Computed values

DFT-PBE predicts that TiSi (Fm-3m) has a V/N of 16.5 Å3/atom. DFT (LDA) predicts that A15 V₃Si (Pm-3n) (under biaxial strain of +1% in the (111) plane) (remark: without LO-TO splitting) has a maximum zone-center phonon frequency (no LO-TO splitting) of 358 cm^-1. As measured, LaAlO3 (Pm-3m) has a volume of 11.11 Å³/atom (diffraction). SevenNet-0 (machine-learned potential) predicts that LaAlO₃ (I4/mcm) has a V/N of 11.1 Å3/atom. DFT-PBEsol predicts that Hf3ZrO8 (Amm2) has an electron band mass of 0.84 m_0.